Computed values

Within DFT (r2SCAN), intermetallic Mg2HfIn3 (P4/mmm) is found to have a compression modulus of 62 GPa. the titanium gallium nitride Ti6Ga2N (P-3m1) was studied in DFT (r2SCAN), where its compression modulus equals 139 GPa. intermetallic Mn2FeAl3 (P4/mmm) was studied in DFT (r2SCAN), where its compression modulus equals 120 GPa. Within r2SCAN+rVV10, the titanium niobium boride TiNbB4 (P6/mmm) is found to have a compression modulus of 281 GPa. Experiment gives VSe2 (1T trigonal, P-3m1) a bulk modulus of 46.5 GPa (300 K, high-pressure powder x-ray diffraction). VSe2 (P63/mmc) (no spin) was studied in r2SCAN+rVV10, where its compression modulus equals 45 GPa. bismuth tetratitanate (C2/c) was studied in DFT (r2SCAN), where its compression modulus equals 125 GPa. intermetallic Sc3Fe8Al (P3m1) was studied in DFT (r2SCAN), where its compression modulus equals 117 GPa. Ge4S3Te (P-1) was studied in r2SCAN+D4, where its compression modulus equals 25 GPa. Within r2SCAN+rVV10, the scandium tin antimonide Sc10Sn3Sb3 (P-62m) is found to have a compression modulus of 81 GPa. Within r2SCAN+rVV10, the sodium tantalum nitride NaTaN2 (R-3m) is found to have a compression modulus of 151 GPa. Within DFT (r2SCAN), TlZrTe2 (P-3m1) is found to have a compression modulus of 39 GPa. Within DFT (r2SCAN), Ta2W5Mo5 (C2/m) is found to have a compression modulus of 282 GPa. intermetallic Ti6PdSn (Pm-3) was studied in DFT (r2SCAN), where its compression modulus equals 131 GPa. Within r2SCAN+U, the strontium manganese titanium oxide Sr3MnTiO7 (Cmcm) is found to have a compression modulus of 154 GPa. C16RhSi15 (Cm) was studied in DFT (r2SCAN), where its compression modulus equals 225 GPa. SrLaInO4 (Pca21) was studied in DFT (r2SCAN), where its compression modulus equals 119 GPa. Within DFT (r2SCAN), intermetallic La2Ni15In11 (Cm) is found to have a compression modulus of 121 GPa. LaOP (P21/m) was studied in DFT (r2SCAN), where its compression modulus equals 77 GPa. CsMg2P3O10 (Pbcn) was studied in DFT (r2SCAN), where its compression modulus equals 55 GPa. Within DFT (r2SCAN), the titanium nickel silicide Ti4NiSi4 (Pnma) is found to have a compression modulus of 166 GPa. beta-niobium subnitride was studied in DFT (PBEsol), where its compression modulus equals 277 GPa. Within DFT (r2SCAN), MnP-type ZrTe (Pnma) is found to have a compression modulus of 91 GPa. intermetallic Nb3Ni2 (I4/mmm) was studied in r2SCAN+rVV10, where its compression modulus equals 197 GPa. Within DFT (r2SCAN), CdNi2O6Te (R3) is found to have a compression modulus of 165 GPa.